Calculated properties

Within HSE06, NaPbBrF2 (space group I4mm) is found to have a calculated VBM–CBM gap of 4.34 eV.
Within HSE06, NaBaBi (space group P-62m) is found to have a calculated VBM–CBM gap of 0.84 eV.
Within HSE06, RbBiF6 (space group Fm-3m, No. 225) is found to have a calculated VBM–CBM gap of 5.92 eV.
As measured, AgBiP2Se6 (R-3) has a band gap of 1.44 eV (single crystal, optical transmission). Within r2SCAN+D4, AgBiP2Se6 (space group R-3, No. 148) is found to have a calculated VBM–CBM gap of 1.68 eV.
Within r2SCAN+rVV10, Ba2Si5Se12 (space group P1, No. 1) is found to have a calculated VBM–CBM gap of 1.98 eV.
Within DD-r2SCANH, Mg(HSO4)2·H2O (space group C2/c, No. 15) is found to have a calculated VBM–CBM gap of 10.51 eV.
CaYO2(NO2) (space group Cm, No. 8) was studied in an optimally tuned hybrid with spin-orbit coupling, where its calculated VBM–CBM gap equals 5.01 eV.
La5Sb3As (space group P63/mcm) was studied in LDA, where its calculated VBM–CBM gap equals 0.00 eV.
Within r2SCAN+rVV10, UO2(OH)2·H2O (space group P21/m) is found to have a calculated VBM–CBM gap of 2.63 eV.
Within r2SCAN+rVV10, CsNaLa2O4 (space group P2/m, No. 10) is found to have a calculated VBM–CBM gap of 3.46 eV.
YZn3N3 (space group P63/mmc) was studied in HSE06, where its calculated VBM–CBM gap equals 1.83 eV.
CaB4O7 (space group Pnma) was studied in r²SCAN, where its calculated VBM–CBM gap equals 6.93 eV.
Within HSE06, CsSrBr3 (space group I4/mcm, No. 140) is found to have a calculated VBM–CBM gap of 5.72 eV.
In the lab, BaTiS3 (hexagonal room-temperature phase, P63cm) shows a band gap of 0.3 eV (300 K, scanning tunnelling spectroscopy). BaTiS3 (space group Cmc2_1, No. 36) was studied in r²SCAN, where its calculated VBM–CBM gap equals 0.97 eV.
Ta3MoS8 (space group R3m) was studied in r2SCAN+rVV10, where its calculated VBM–CBM gap equals 0.00 eV.
KPdTaSe3 (space group Cmcm, No. 63) was studied in optB86b-vdW, where its calculated VBM–CBM gap equals 0.00 eV.
Ba5CdSn3 (space group P63/mcm) was studied in r²SCAN, where its calculated VBM–CBM gap equals 0.00 eV.
Measurements on ZnS (F-43m) find a band gap of 3.68 eV (cubic, 298 K). Within GW (G0W0@HSE06), sphalerite (ZnS) (start: HSE06) is found to have a calculated VBM–CBM gap of 3.99 eV.
Within HSE06, TlYBr4 (space group P2/c, No. 13) is found to have a calculated VBM–CBM gap of 4.46 eV.
Measurements on NaSbS2 (monoclinic, C2/c) find a band gap of 1.73 eV (powder, 300 K, UV-Vis diffuse reflectance). NaSbS2 (space group Pm, No. 6) was studied in r2SCAN+rVV10, where its calculated VBM–CBM gap equals 0.30 eV.
Na2CrO4 (space group Cmcm) was studied in HSE06, where its calculated VBM–CBM gap equals 4.28 eV.
Zr(SO4)2 (space group P-3m1, No. 164) was studied in HSE06, where its calculated VBM–CBM gap equals 5.55 eV.
Within HSE06, Li2Mg3SnTe2 (space group P3m1, No. 156) is found to have a calculated VBM–CBM gap of 1.23 eV.
In the lab, PbCl2 (Pnma) shows a band gap of 4.86 eV (probably a direct gap, at an unstated temperature, from optical spectra, on microcrystals embedded in NaCl). cotunnite (PbCl2) (space group Pnma, No. 62) was studied in G0W0 with spin-orbit coupling, where its calculated VBM–CBM gap equals 4.96 eV.